Calculated properties

We ran DFT (PBEsol) on the (010) surface of hafnium vanadium oxide (HfVO$_{4}$) (space group Cmmm) (6.6 Å film) and found that its net magnetic moment is 0.17 μB/atom. When Co$_{8}$FeSe$_{6}$S$_{2}$ (space group I4/mmm) is calculated with PET-OMat-S (machine-learned potential), the bulk modulus is 108 GPa. When CdGeO$_{3}$ (space group R$\bar{3}$c) is calculated with DFT (PBEsol), the volume is 10.4 Å³/atom. As measured, CdGeO3 (C2/c) has a volume of 12.98 Å³/atom (diffraction). We ran PET-OMAD-S (machine-learned potential) on the (110) surface of PtAl$_{4}$ intermetallic (space group I4/m) (13.1 Å film) and found that its surface energy is 0.83 J/m2.